Computed values

Ag9Ge2O8I [C2/m], N substituting for O (site 3 of 3), 1 in 16 by r2SCAN => density of states within about 0.4 eV of the Fermi energy 0.256 states/eV per atom
MoMnFeAl [P4mm], V substituting for Mn, 1 in 8 by HSE06 => density of states within about 0.4 eV of the Fermi energy 0.188 states/eV per atom
intermetallic Au5Ag4In2 [Pbam], neutral Au-on-In antisite, supercell size: 44 atoms by HSE06 => density of states within about 0.4 eV of the Fermi energy 0.240 states/eV per atom
intermetallic HfNiAl5 [P4/mmm] by WC => density of states within about 0.4 eV of the Fermi energy 0.381 states/eV per atom
Zn2SnPbAs2Sb2 [C2] by PBEsol => density of states within about 0.4 eV of the Fermi energy 0.145 states/eV per atom, mixing energy relative to ZnSnAsSb and ZnPbAsSb in the I212121 structure 0.516 meV per atom
Zr4SnPN2 [P-6m2] by N12 => density of states within about 0.4 eV of the Fermi energy 0.400 states/eV per atom
MoS3TeTi [P3m1], In atom occupying a Mo lattice site (next to 6 S), substitution level 1/6 by OFR2 => density of states within about 0.4 eV of the Fermi energy 0.509 states/eV per atom
tantalum tungsten nitride TaWN2 [P3m1], Se atom occupying a N lattice site (next to 4 W), 6.25% Se-doped by vdW-DF3-opt1 (remark: doubtful: the cells may differ in a second way, such as a distortion that only some of them made, so their differences needn't come from the stated change) => density of states within about 0.4 eV of the Fermi energy 0.408 states/eV per atom
purple plague (AuAl2) [Fm-3m], Ge substituting for Au, 1 in 8 by rev-vdW-DF2 => density of states within about 0.4 eV of the Fermi energy 0.255 states/eV per atom
CNSi2Ti4 [P-3m1] by PBEsol => density of states within about 0.4 eV of the Fermi energy 0.404 states/eV per atom
intermetallic Ti2MoPd [Fm-3m], neutral vacant Pd site, supercell size: 32 atoms by PBEsol => density of states within about 0.4 eV of the Fermi energy 0.633 states/eV per atom
hexagonal CoGeMn [P6_3/mmc] by r²SCAN+rVV10 => density of states within about 0.4 eV of the Fermi energy 0.469 states/eV per atom, spin polarization ratio near the Fermi energy -7.94 %, highest spin moment of any atom 3.635 μ_B [experiment: ordered moment 2.4 μB (hexagonal Ni2In-type, for Mn, NMR)]
scandium gallium silicide Sc4Ga3Si [Pmm2], In atom occupying a Si lattice site, substitution level 1/4 by r2SCAN => density of states within about 0.4 eV of the Fermi energy 0.681 states/eV per atom
intermetallic MgPtPdAg [Pmmm], neutral Mg-on-Pt antisite, supercell size: 32 atoms by r2SCAN => density of states within about 0.4 eV of the Fermi energy 0.298 states/eV per atom
palladium silicide Pd2Si [P31m], In atom occupying a Pd lattice site (11-fold site), substitution level 1/18 by LDA => density of states within about 0.4 eV of the Fermi energy 0.213 states/eV per atom
intermetallic Nb10Sn7 [P-31m], Cd atom occupying a Sn lattice site (6-fold site), substitution level 1/14 by WC => density of states within about 0.4 eV of the Fermi energy 0.615 states/eV per atom
Bi3SiTe4Y8 [R-3m] by WC => density of states within about 0.4 eV of the Fermi energy 0.370 states/eV per atom
V2ZnN [P63/mmc], neutral N-on-Zn antisite, 32-atom cell by WC => density of states within about 0.4 eV of the Fermi energy 0.649 states/eV per atom
calcium lanthanum cobalt germanide CaLaCo4Ge4 [P4/mmm], Y atom occupying a La lattice site, substitution level 1/4 by HSE06 => density of states within about 0.4 eV of the Fermi energy 0.295 states/eV per atom
WPt6Ni [P4/mmm], Ir substituting for Pt (next to 8 Pt and 4 W), 1 in 24 by r2SCAN => density of states within about 0.4 eV of the Fermi energy 0.801 states/eV per atom, spin polarization ratio near the Fermi energy -25.99 %, total spin magnetic moment of the cell 5.785 μ_B, highest spin moment of any atom 1.010 μ_B
BaPt2Ga2 [P4/nmm], neutral Ga vacancy (5-fold site), 30-atom cell by BEEF-vdW => density of states within about 0.4 eV of the Fermi energy 0.510 states/eV per atom
L12 CrPt3 [Pm-3m], Ga substituting for Pt, 1 in 24 by HSE06 => density of states within about 0.4 eV of the Fermi energy 0.552 states/eV per atom, spin polarization ratio near the Fermi energy 23.05 %, total spin magnetic moment of the cell 26.03 μ_B, highest spin moment of any atom 3.488 μ_B
scandium vanadium rhodium boride Sc2VRh5B2 [P4/mbm], Nb atom occupying a vanadium lattice site, substitution level 1/4 by HSE06 => density of states within about 0.4 eV of the Fermi energy 0.178 states/eV per atom, spin polarization ratio near the Fermi energy 6.74 %, total spin magnetic moment of the cell 6.407 μ_B, highest spin moment of any atom 1.861 μ_B
yttrium nickel silicide YNi3Si2 [P6_3/mmc], La atom occupying an Y lattice site, 25% La-doped by vdW-DF3-opt1 => density of states within about 0.4 eV of the Fermi energy 0.594 states/eV per atom
AgCu4Al3 [Pmma], neutral Al-on-Ag antisite, 32-atom cell by LDA => density of states within about 0.4 eV of the Fermi energy 0.218 states/eV per atom
yttrium ruthenium iridium silicide Y2RuIr3Si4 [C222], In atom occupying a Si lattice site (site 2 of 3), substitution level 1/12 by BEEF-vdW => density of states within about 0.4 eV of the Fermi energy 0.503 states/eV per atom
Y5S6 [C2/m], neutral Y vacancy (site 3 of 3), 33-atom cell by r2SCAN => density of states within about 0.4 eV of the Fermi energy 0.292 states/eV per atom
Nb8Ge [Fmmm], neutral Nb vacancy (next to 1 Ge and 13 Nb), 36-atom cell by r2SCAN => density of states within about 0.4 eV of the Fermi energy 0.959 states/eV per atom
HfZr2 [P6/mmm], neutral Zr-on-Hf antisite, 36-atom cell by optB88-vdW => density of states within about 0.4 eV of the Fermi energy 0.932 states/eV per atom
infinite-layer SrCuO2 [P4/mmm], Sc substituting for Sr, 1 in 8 by r2SCAN => density of states within about 0.4 eV of the Fermi energy 0.170 states/eV per atom
tantalum vanadium germanide Ta4VGe3 [I4/mcm] by r²SCAN+SOC => density of states within about 0.4 eV of the Fermi energy 0.477 states/eV per atom
Ge7Si2C3 [Cm], neutral C vacancy (site 3 of 3), 36-atom cell by HSE06 => density of states within about 0.4 eV of the Fermi energy 0.086 states/eV per atom